{"formula": "Cs2Hg3Sn2S8", "sg": "P-1", "xc": "r²SCAN+rVV10", "total (electronic + ionic) dielectric constant": 11}
{"formula": "Rb2B4O7", "sg": "Fdd2", "xc": "r²SCAN+rVV10", "volume [A^3/atom]": 14, "experimental value": "Rb2B4O7 (P-1): volume = 12.80 Å³/atom (diffraction)"}
{"formula": "KInMo2O8", "sg": "R-3", "xc": "r2SCAN", "mass density [g/cm3]": 4.13, "ΔE vs. competing phases [meV atom⁻¹]": 28, "E_coh [eV atom⁻¹]": 5.21}
{"formula": "CsVN2", "sg": "Fd-3m", "xc": "HSE06", "computed minimum direct band gap [eV]": 1.28}
{"formula": "Na2GeO3", "sg": "Cmc21", "case": "element: Na", "xc": "a learned potential, harmonic, on a structure that the potential relaxed and DFT didn't", "lowest Γ-point optical phonon frequency from a machine-learned potential (negative if imaginary) [cm^-1]": 139, "maximum phonon frequency at Γ from a machine-learned interatomic potential (no NAC) [cm^-1]": 827, "lowest phonon frequency at cell-doubling wavevectors from a machine-learning potential (negative if imaginary) [cm^-1]": 55, "most negative phonon frequency (MLIP, 0 if no imaginary modes) [cm^-1]": 0, "phonon ω_max (MLIP) [cm^-1]": 890, "average phonon frequency from a machine-learning interatomic potential [cm^-1]": 347}
{"formula": "NbSCl3", "sg": "Cm", "xc": "HSE06", "computed minimum direct band gap [eV]": 2.29}
{"formula": "orthorhombic SiS2", "sg": "Ibam", "xc": "r²SCAN+rVV10", "maximum zone-center phonon frequency without the nonanalytic correction [cm^-1]": 623, "phonon frequency ω of the strongest Raman-active mode with 120 < ω < 400 cm⁻¹ [cm^-1]": 144, "differential Raman cross-section per unit volume of the most intense peak between 120 and 400 cm⁻¹ [10⁻⁹ per cm and steradian]": 283.1, "total Raman efficiency S_tot in the 120–400 cm⁻¹ window without LO lines [10⁻⁹ per cm and steradian]": 524.3, "integrated intensity of the strongest Raman peak between 120 and 400 cm⁻¹ relative to the whole spectrum [%]": 22, "experimental value": "highest zone-centre phonon = 630 cm⁻¹ (bulk chain structure of edge-sharing tetrahedra, Raman)"}
{"formula": "half-Heusler MgPtSb", "xc": "r2SCAN", "ρ_ph(300 K) along the best-conducting direction (r2SCAN) [micro-ohm cm]": 11.71, "ρ_max/ρ_min over crystal directions in r2SCAN": 1, "electrical resistivity due to phonon scattering at 77 K, calculated with Ziman's formula and the r2SCAN functional [micro-ohm cm]": 2.15, "temperature coefficient of the phonon-limited resistivity at 300 K in r2SCAN [% per K]": 0.353, "electron transport lifetime τ_tr at 300 K (Drude model, r2SCAN) [fs]": 10.6, "unscreened plasma frequency ω_p from the r²SCAN functional [eV]": 6.28}
{"formula": "dolomite-type BaTi(BO3)2", "sg": "R-3", "xc": "PBEsol", "enthalpy of formation [eV atom⁻¹]": -2.9}
{"formula": "BaSmCo2O5", "sg": "Pmmm", "xc": "r2SCAN", "remark": "4f moments left out", "net spin moment [Bohr magnetons per atom]": 0.0}
{"formula": "InI", "sg": "Immm", "xc": "r²SCAN+rVV10", "mass density [g/cm3]": 4.97, "ΔE vs. competing phases [meV atom⁻¹]": 101, "E_coh [eV atom⁻¹]": 2.47, "experimental value": "InI (Cmcm): density = 5310 kg/m³, or 5.31 g/cm³, cohesive energy = 2.35 eV per atom"}
{"formula": "BaBrCl", "sg": "F-43m", "xc": "r²SCAN+rVV10", "net spin moment [Bohr magnetons per atom]": 0.0}
{"formula": "NaS2O3", "sg": "C2", "xc": "r²SCAN+rVV10", "enthalpy of formation [eV atom⁻¹]": -1.4}
{"formula": "SrCaN", "sg": "R3m", "xc": "r2SCAN", "volume [A^3/atom]": 27}
{"formula": "CuZnCl3", "sg": "R-3c", "xc": "r²SCAN+rVV10", "enthalpy of formation [eV atom⁻¹]": -1.0}
{"formula": "LaPtSb", "sg": "P63mc", "xc": "r2SCAN", "volume [A^3/atom]": 25}
{"formula": "KNa2TaS4", "sg": "P-421c", "xc": "the Bethe-Salpeter equation (on r²SCAN's bands)", "S_1 exciton binding energy (BSE) [eV]": 0.912, "energy offset ΔE of the lowest optically bright exciton from the lowest singlet state [meV]": 255, "energy difference ΔE between the first non-dark singlet state and the lowest singlet state [meV]": 158, "first bright exciton's total oscillator strength [per nm³]": 0.66, "lowest bright exciton oscillator strength for optimally polarised light [per nm³]": 2.0, "singlet–triplet energy gap ΔE_ST [meV]": 140.1}
{"formula": "LaNb2Si2C", "sg": "P4/mmm", "xc": "r²SCAN+rVV10", "volume [A^3/atom]": 18}
{"formula": "RbTlC4O4", "sg": "C2/m", "xc": "r2SCAN", "enthalpy of formation [eV atom⁻¹]": -0.8}
{"formula": "LiVO2", "sg": "I41/amd", "xc": "r²SCAN+U", "enthalpy of formation [eV atom⁻¹]": -2.5}
{"formula": "Pd3Ga7", "sg": "Im-3m", "xc": "r2SCAN", "volume [A^3/atom]": 17}
{"formula": "Hf2SiAsTe2", "sg": "P-4m2", "xc": "r2SCAN", "ρ_ph(300 K) along the best-conducting direction (r2SCAN) [micro-ohm cm]": 11.19}
{"formula": "In4Te4SeS", "sg": "P3m1", "xc": "r²SCAN+rVV10, averaged at 300 K", "⟨m_h*⟩ [m₀]": 1.52}
{"formula": "Ba6RhBi2", "sg": "P-62m", "xc": "r²SCAN+rVV10", "volume [A^3/atom]": 39}
{"formula": "RbGa3", "sg": "I-4m2", "xc": "r2SCAN", "net spin moment [Bohr magnetons per atom]": 0.0}
{"formula": "ordered Sn0.5Ge0.5S", "sg": "Pmn21", "xc": "optB86b-vdW", "enthalpy of formation [eV atom⁻¹]": -0.4}
{"formula": "GeIBr", "sg": "Pmmn", "xc": "optB86b-vdW", "mass density [g/cm3]": 4.67, "ΔE vs. competing phases [meV atom⁻¹]": 34}
{"formula": "CdTi(BO3)2", "sg": "R-3", "xc": "DD-r²SCANH with spin-orbit coupling", "lowest direct band-to-band transition energy minus band gap in DD-r2SCANH [eV]": 0.11}
{"formula": "BaIrSi", "sg": "P213", "xc": "r²SCAN, for the best-conducting or the mean polarisation", "remark": "above a zero of ε1 at 1.11 eV that is too damped to count", "energy ħω_pl of the lowest plasma resonance (highest-conductivity or mean polarisation) [eV]": 12.33}
{"formula": "La2AgSBr5", "sg": "Pm", "xc": "r2SCAN", "enthalpy of formation [eV atom⁻¹]": -1.9}
{"formula": "BaI4", "sg": "P-1", "xc": "r²SCAN+rVV10", "computed band gap E_g [eV]": 1.7}
{"formula": "Li2Al5H", "sg": "R-3m", "xc": "r2SCAN", "volume [A^3/atom]": 14}